| Formula | Symmetry | Case | Theory | Remark | Result | experimental value |
|---|---|---|---|---|---|---|
| NiPd | P-3m1, no. 164 | (0001) in-plane biaxial strain of -3%, no out-of-plane cell relaxation | GGA-PBEsol | - | average DOS within approximately ±0.2 eV of the Fermi level 1.841 states/eV per atom; average Fermi velocity 2.315 10⁵ m/s; spin polarization near E_F -70.72 %; largest local magnetic moment (spin contribution) 0.764 μB; E(ε) − E(0) 37.18 meV/atom; average in-plane stress (σ_xx + σ_yy)/2 (tensile > 0) -17.05 GPa | - |
| hexagonal close-packed Ni | - | - | GGA-PBEsol | - | average DOS within approximately ±0.2 eV of the Fermi level 1.930 states/eV per atom; spin polarization near E_F -83.33 %; largest local magnetic moment (spin contribution) 0.691 μB | Ni (Fm-3m): ordered moment 0.62 μB (for Ni, neutron scattering) |
| HfGa8 | I4/mmm | - | r²SCAN | - | average DOS within approximately ±0.2 eV of the Fermi level 0.475 states/eV per atom | - |
| PdPt3Ge2Si2 | Pm, no. 6 | - | MS2 | - | average DOS within approximately ±0.2 eV of the Fermi level 0.246 states/eV per atom | - |
| TiSSe | - | 2D form | MS2 | - | average DOS within approximately ±0.2 eV of the Fermi level 0.136 states/eV per atom | - |
| AgWK2Br6 | Fm-3m, no. 225 | - | GGA-PBE | - | average DOS within approximately ±0.2 eV of the Fermi level 1.197 states/eV per atom | - |
| HfTiSi4 | Amm2 | +2% uniaxial strain along [001] | GGA-PBE | - | average DOS within approximately ±0.2 eV of the Fermi level 0.220 states/eV per atom | - |
| NbNiSi2 | Pmmm, no. 47 | - | revPBE | - | average DOS within approximately ±0.2 eV of the Fermi level 0.502 states/eV per atom; average Fermi velocity 4.215 10⁵ m/s | - |
| bcc Li | - | - | GGA-PBEsol | - | average DOS within approximately ±0.2 eV of the Fermi level 0.482 states/eV per atom; average Fermi velocity 8.329 10⁵ m/s; isotropic shear modulus μ (Hill approximation) 4.18 GPa; Hill-averaged Young's modulus 11.36 GPa; c11 14.49 GPa; c12 13.05 GPa | shear modulus 4.24 GPa (bcc, 298 K), Young's modulus 11.47 GPa (bcc, 83 K), C11 13.5 GPa (cubic, single crystal, 298 K, adiabatic), C12 11.4 GPa (bcc, 298 K) |
| L12 FeNi3 | Pm-3m | - | r2SCAN+rVV10 | - | average DOS within approximately ±0.2 eV of the Fermi level 0.587 states/eV per atom; spin polarization near E_F -57.00 %; largest local magnetic moment (spin contribution) 3.144 μB | ordered moment 3.1 μB (single crystal, for Fe, 300 K, atomically ordered, neutron scattering) |
| TiRh | P-6m2 | - | revPBE | - | average DOS within approximately ±0.2 eV of the Fermi level 1.462 states/eV per atom; average Fermi velocity 2.659 10⁵ m/s | - |
| NiPdGe2 | P2_1/m, no. 11 | -2.25% [010] uniaxial strain, lateral dimensions fixed | GGA-PBE | - | average DOS within approximately ±0.2 eV of the Fermi level 0.344 states/eV per atom | - |
| ordered ZrGe0.75Sn0.25 | P3m1, no. 156 | ε_biax = +1.2% in the (0001) plane | GGA-PBE | - | average DOS within approximately ±0.2 eV of the Fermi level 0.662 states/eV per atom | - |
| VNbTi2N4 | C2/m, no. 12 | ε_biax = +0.8% in the (100) plane | GGA-PBE | - | average DOS within approximately ±0.2 eV of the Fermi level 0.474 states/eV per atom | - |
| FeSe | - | 2D form, in-plane strain: +3%, biaxial | PW91+SOC | doubtful | average DOS within approximately ±0.2 eV of the Fermi level 0.616 states/eV per atom | - |
| PdHfSe2Te2 | Pm, no. 6 | - | PBE+D3(BJ) | - | average DOS within approximately ±0.2 eV of the Fermi level 0.330 states/eV per atom; intraband plasma frequency ω_p (isotropic average) 2.180 eV; orientationally averaged ρλ figure of merit 39.65 10⁻¹⁶ Ω m² | - |
| Cd2Zr | I4/mmm, no. 139 | ε_biax = -1.5% in the (001) plane | GGA-PBE | - | average DOS within approximately ±0.2 eV of the Fermi level 0.659 states/eV per atom; average Fermi velocity 5.380 10⁵ m/s; average in-plane stress (σ_xx + σ_yy)/2 (tensile > 0) -1.389 GPa | - |
| TiScN2 | Pmmn, no. 59 | - | GGA-PBE | - | average DOS within approximately ±0.2 eV of the Fermi level 0.305 states/eV per atom | - |
| MoNb2Si6 | C222, no. 21 | (001) in-plane biaxial strain of -2.25%, no out-of-plane cell relaxation | r²SCAN | - | average DOS within approximately ±0.2 eV of the Fermi level 0.330 states/eV per atom; E(ε) − E(0) 21.94 meV/atom; average in-plane stress (σ_xx + σ_yy)/2 (tensile > 0) -11.41 GPa | - |
| Sn2Pd2Mg | P4/nmm, no. 129 | at the lattice parameters of EuPd2Sn2 | GGA-PBEsol | doubtful | average DOS within approximately ±0.2 eV of the Fermi level 0.422 states/eV per atom | - |
| Ag3V | Pm-3m, no. 221 | ε_[111] = -0.5%, uniaxial | PW91 | - | average DOS within approximately ±0.2 eV of the Fermi level 0.705 states/eV per atom; average Fermi velocity 3.351 10⁵ m/s; spin polarization near E_F 32.77 %; largest local magnetic moment (spin contribution) 2.620 μB | - |
| Pd5Ti | F-43m, no. 216 | - | LDA | - | average DOS within approximately ±0.2 eV of the Fermi level 0.797 states/eV per atom | - |
| Ga5NiLu3 | P-62m, no. 189 | ε_[0001] = +0.5%, uniaxial | GGA-PBE | - | average DOS within approximately ±0.2 eV of the Fermi level 0.272 states/eV per atom; E(ε) − E(0) 0.182 meV/atom; stress along the uniaxial loading direction (positive for tension) 0.721 GPa | - |
| Ge7C | P3m1, no. 156 | - | revTPSS | doubtful: the k-mesh, or the interpolation on it, may be too coarse | average DOS within approximately ±0.2 eV of the Fermi level 0.094 states/eV per atom | - |